Task: estimate the PBEsol result for GaCdSbSe (space group R3m, no. 160).
Answer: shear modulus (Hill average) 23.47 GPa, Young's modulus (Hill average) 61.11 GPa, elastic constant C11 87.30 GPa, elastic constant C12 34.20 GPa, elastic constant C13 30.30 GPa and elastic constant C33 98.41 GPa

Task: estimate the PBEsol result for TiRu2Ga (space group Fm-3m) (on the lattice of TiCo2Ga).
Answer: density of states within about 0.2 eV of the Fermi level 0.785 states/eV per atom, mean Fermi velocity 3.753 10⁵ m/s, shear modulus (Hill average) 147.4 GPa, Young's modulus (Hill average) 396.6 GPa, elastic constant C11 577.0 GPa and elastic constant C12 353.0 GPa

Task: estimate the LDA result for SnGa2MgN4 (space group Pmm2, no. 25) (remark: doubtful: it includes the strain energy of another functional's geometry).
Answer: formation energy -0.6 eV per atom

Task: estimate the PET-OMat-S (machine-learned potential) result for GaIn3As4 (space group I4/mmm, no. 139) (under biaxial strain of +1.6% in the (001) plane, other dimensions fixed).
Answer: energy relative to the unstrained cell 4.782 meV/atom and mean in-plane stress, positive in tension 2.062 GPa

Q: What does TASK give for Hg2ZnSeTe2 (space group P3m1) (at 2 GPa)?
A: The median energy of the optical transitions is 3.844 eV.

Q: What does r2SCAN give for NiCoNb (space group Cmcm, no. 63)?
A: The formation energy is -0.1 eV per atom.

Q: What does PBEsol+SOC give for CuCoRuTi (space group Pmmm, no. 47)?
A: The magnetic moment is 0.3 μB per atom.

Task: estimate the DSH result for Li6UO6 (space group R-3m).
Answer: calculated band gap 6.5 eV

Task: estimate the vdW-DF-C09 result for PtZnF6 (space group R-3, no. 148).
Answer: calculated smallest direct gap 2.162 eV

Task: estimate the SevenNet-l3i5 (machine-learned potential) result for Lu2Sr3O5Te (space group P4/mmm, no. 123) (at the lattice parameters of Sr3Sc2O5Te).
Answer: elastic constant C11 68.03 GPa, elastic constant C12 218.6 GPa, elastic constant C13 71.14 GPa, elastic constant C33 103.7 GPa and elastic constant C44 27.84 GPa

Q: What does r2SCAN give for Ga5Fe2Ti (space group I4/mmm, no. 139)?
A: The density is 7.462 g/cm³, the mean distance to the nearest neighbour is 2.630 Å, the lattice constant a is 3.787 Å, the lattice constant c is 15.77 Å and the mean distance from the Fe site to its 12 nearest neighbours is 2.644 Å.

Q: What does PET-OMat-S (machine-learned potential) give for CuPtF4 (space group Immm, no. 71) (+1.5% [100] uniaxial strain)?
A: The volume is 14 Å³ per atom.

Q: What does HSE06 give for langasite-type Fe3Sr3Si2SbO14 (120° magnetic order)?
A: The calculated smallest direct gap is 4.313 eV, the largest spin moment on one atom is 3.845 μB and the energy relative to the parallel start is -12.71 meV per Fe atom.
Experimentally, Fe3Sr3Si2SbO14 (P321) has an ordered moment of 4.31 μB (for Fe, 1.8 K, neutron powder diffraction).

Task: estimate the DD-PBE0 result for Al4As3Sb (space group I2_12_12_1, no. 24).
Answer: calculated band gap 1.8 eV

Task: estimate the PET-OMAD-S (machine-learned potential) result for PbMgSSe (space group P2/m).
Answer: bulk modulus 61 GPa

Task: estimate the AM05 result for AuSbO2 (space group R-3m, no. 166) (-2% (0001) biaxial strain).
Answer: volume 17 Å³ per atom

Q: What does PBEsol give for ZnMg4SSe4 (space group P1, no. 1) (-3% [001] uniaxial strain)?
A: The hole mass (harmonic mean over directions) is 0.487 m_e, the energy relative to the unstrained cell is 3.389 meV/atom and the uniaxial stress, positive in tension is -1.385 GPa.

Q: What does rev-vdW-DF2 give for MoTiS2Te2 (space group P3m1, no. 156)?
A: The formation energy is -0.8 eV per atom.

Task: estimate the r2SCAN result for CrLiCs2H6 (space group P-3m1, no. 164) (AFM, alternating (0001) planes).
Answer: volume 17 Å³ per atom

Q: What does r2SCAN give for wolframite-type gallium tantalate (space group P2/c, no. 13) (+1% (001) biaxial strain) (remark: doubtful)?
A: The hole mass (harmonic mean over directions) is 1.390 m_e.

Task: estimate the EAM (force field) result for TiNi5 (space group C2/m).
Answer: volume 12 Å³ per atom

Task: estimate the r2SCAN result for RbYbS2 (space group P63/mmc) (remark: 4f levels left out).
Answer: hole mass (harmonic mean over directions) 0.663 m_e, shear modulus (Hill average) 30.81 GPa, Young's modulus (Hill average) 76.46 GPa, elastic constant C11 94.09 GPa and elastic constant C12 30.13 GPa

Task: estimate the r2SCAN result for LaAgRb2Cl6 (space group Fm-3m, no. 225) (-0.75% (110) biaxial strain).
Answer: energy relative to the unstrained cell 0.442 meV/atom and mean in-plane stress, positive in tension -0.226 GPa

Q: What does r2SCAN+rVV10 give for Pb2SeTe (space group Pmn2_1, no. 31)?
A: The formation energy is -0.6 eV per atom.

Task: estimate the r2SCAN result for LiRhSe2 (space group P-3m1).
Answer: formation energy -0.9 eV per atom

Task: estimate the LDA result for CFN (space group Imm2) (remark: doubtful).
Answer: calculated smallest direct gap 6.087 eV

Task: estimate the HSE06 result for CuGeSiP3 (space group Cm, no. 8) (-0.75% (100) biaxial strain).
Answer: calculated band gap 0.0 eV

Q: What does evGW0@r2SCAN give for In2Sc2As3F3 (space group C2, no. 5)?
A: The calculated band gap is 0.9 eV.

Q: What does r2SCAN+SOC give for TiKTe2 (space group R3m, no. 160)?
A: The magnetic moment is 0.3 μB per atom.

Task: estimate the PBEsol result for D024 Pt3Ti (space group P6_3/mmc, no. 194) (+1% (0001) biaxial strain) (remark: doubtful: the average over energy may be far from the value at the Fermi level itself, and can even change the other way).
Answer: density of states within about 0.4 eV of the Fermi level 0.572 states/eV per atom

Task: estimate the GFN1-xTB (tight binding) result for TaW3Se8 (space group Imm2) (+1% uniaxial strain along [100]).
Answer: volume 19 Å³ per atom

Q: What does HSE06 give for AsNO (space group Cc, no. 9)?
A: The calculated band gap is 4.2 eV.